Simulation summary

| Crystal | Space group | Case | Theory | Result | expt. |
|---|---|---|---|---|---|
| Cu2MgTiO4 | #10 | - | DFT (r2SCAN) | bulk modulus 151 GPa | - |
| LiMg4HgSi | #123 | - | DFT (r2SCAN) | cell volume per atom 20 Å³/atom | - |
| TiSiTe | #139 | - | optB86b-vdW | E_form -0.6 eV atom⁻¹ | - |
| Cs2CdSn | #63 | - | r²SCAN+rVV10 | E_form -0.3 eV atom⁻¹ | - |
| Ti2NbO | #4 | spin-orbit: if heavy | anisotropic Eliashberg theory in r²SCAN | anisotropic Eliashberg Tc with the r2SCAN functional (incl. SOC correction, if any) 0.7 K | - |
| Sr2Hg3CdO6 | #193 | - | SCAN | E_form -1.5 eV atom⁻¹ | - |
| MnGeO4 | #65 | - | hybrid HSE06, quasi-harmonic to first order | α_L (directional avg., 300 K, HSE06) 5.2 10⁻⁶/K; mean linear thermal expansion coefficient from 300 to 1000 K calculated with HSE06 6.8 10⁻⁶/K; mode-averaged Gruneisen parameter ⟨γ⟩ from HSE06 at room temperature 1.26; isochoric temperature derivative of pressure at room temperature from the HSE06 hybrid functional 3.81 MPa/K | - |
| Ag2CdSiTe4(230) | #31 | - | DFT (r2SCAN) | γ_surf 0.2 J m-2 | - |
| Ba3NbO6 | #1 | - | hybrid DFT (HSE06) | calculated bandgap 2.4 eV | - |
| AgFeGe2O6 | #15 | - | r²SCAN+U | bulk modulus 113 GPa | - |
| Zn2Mo3O8 | #186 | - | hybrid DFT (HSE06) | calculated bandgap 2.9 eV | band gap 1.9 eV |
| MgNiTiO(PO4)2 | #62 | - | r²SCAN+U | calculated minimum vertical gap between the valence and conduction bands 3.45 eV | - |
| Ba2AuP | Fm-3m | - | hybrid DFT (HSE06) | calculated minimum vertical gap between the valence and conduction bands 1.30 eV | - |
| BaAcN4 | #12 | - | DFT (r2SCAN) | crystallographic density D_x 6.78 g cm⁻³; ΔE vs. competing phases 61 meV/atom; cohesive energy E_c 4.86 eV atom⁻¹; density of states at the Fermi energy 0.25 per eV per atom | - |
| Na4Li2GeSbS2 | #139 | - | a learned potential | energy above this phase of the lowest-lying other polymorph found by crystal structure prediction (both optimised with a machine-learned force field) -8 meV/atom | - |
| Ti2Ag5B2 | P-3m1 | (0001) surface | DFT (r2SCAN) | γ_surf 0.9 J m-2 | - |
| Ba3La2ZnPb3 | P63/mcm | - | DFT (r2SCAN) | calculated bandgap 0.0 eV | - |
| ZnAl2SiN4 | #82 | temperature: 300, grain: 20 | DFT (r2SCAN) | κ_ph ∥ c (300 K, BTE, r2SCAN) 72.85 W m⁻¹ K⁻¹ | - |
| SrHf(BO3)2 | #148 | temperature: 300 | Boltzmann equation in PET-MAD, on a structure that the potential relaxed and DFT didn't | coherence fraction κ_C/κ_L at room temperature (MLIP, BTE) 6.83 %; 4-phonon scattering normalised by total scattering for heat-transporting modes at room temperature (phonon Boltzmann equation, MLFF) 10.3 %; phonon mean free path at which the normalized cumulative κ_L reaches 0.5 (BTE with an MLFF, T = 300 K) 15.8 nm; lattice contribution to the a-axis thermal conductivity at room temperature (MLFF + BTE) 4.09 W m⁻¹ K⁻¹; MLIP-based phonon thermal conductivity in the b direction at room temperature from Boltzmann transport theory 4.09 W m⁻¹ K⁻¹; phonon thermal conductivity along the c axis at room temperature from the BTE with an ML potential 3.55 W m⁻¹ K⁻¹ | - |
| TcMn3Si4 | R3 | - | DFT (r2SCAN) | cell volume per atom 13 Å³/atom | - |
| AgO | #15 | - | DFT-PBEsol | cell volume per atom 15 Å³/atom | volume 13.31 Å³/atom (diffraction) |
| ScSe | #194 | spin-orbit: if heavy | DFT (r2SCAN) | electrical resistivity of a square nanowire 8 nm wide at room temperature (r2SCAN, with any SOC correction) 77.3 micro-ohm cm | - |
| Rh6VO4(PO4)5 | #38 | - | hybrid DFT (HSE06) | calculated band gap with SOC 2.45 eV | - |
| Tm2BeB3C2 | #26 | - | DFT (r2SCAN) | cell volume per atom 11 Å³/atom | - |
| Nb3BN | #148 | spin-orbit: if heavy | DFT (r2SCAN) | logarithmic moment ω_log of the Eliashberg spectral function at the r2SCAN level, after any spin-orbit correction 23.9 meV; clean-limit London penetration depth (r2SCAN, with any spin-orbit correction) 73 nm; intrinsic coherence length ξ_0 (r²SCAN, SOC-corrected where applicable) 42 nm; spread of the SC gap Δ(k) over the FS (r2SCAN, incl. any SOC correction) 28 %; product λ⟨ω²⟩ of EPC constant and mean square phonon frequency in r2SCAN, with any SOC correction 847 meV² | - |
| WMoSe2S2 | P-6m2 | - | rev-vdW-DF2 | ΔE vs. competing phases 42 meV/atom | - |
| ScHf2IrPt2SnBiSb | #44 | - | DFT (r2SCAN) | crystallographic density D_x 12.23 g cm⁻³; ΔE vs. competing phases 17 meV/atom; cohesive energy E_c 5.86 eV atom⁻¹ | - |
| PbInSeI | #11 | - | r²SCAN+rVV10 | E_form -0.6 eV atom⁻¹ | - |
| Ba2Fe2SiO7 | #35 | - | r²SCAN+U | bulk modulus 87 GPa | - |
| LaGaGeO5 | Pbam | (201) surface | DFT (r2SCAN) | γ_surf 1.1 J m-2 | - |
| Li6MoO6 | #148 | - | DFT (r2SCAN) | net spin moment 0.0 Bohr magnetons per atom | - |
| AlSiS3 | #148 | temperature: 300 | r²SCAN+rVV10 | highest principal lattice thermal conductivity (LTC) at room temperature from an r2SCAN phonon BTE calculation 18.68 W m⁻¹ K⁻¹; κ_L (avg., isotopically pure, 300 K, r2SCAN-BTE) 13.46 W m⁻¹ K⁻¹; 4ph scattering rate Γ_4ph normalised by the total rate for heat-carrying modes at room temperature (BTE with r2SCAN force constants) 4.2 %; phonon mean free path at 50% cumulative lattice thermal conductivity at room temperature (BTE, r2SCAN) 58.5 nm; a-axis lattice thermal conductivity at room temperature (r2SCAN, phonon BTE) 18.68 W m⁻¹ K⁻¹; lattice thermal conductivity along the b axis at room temperature (BTE, r2SCAN) 18.68 W m⁻¹ K⁻¹ | - |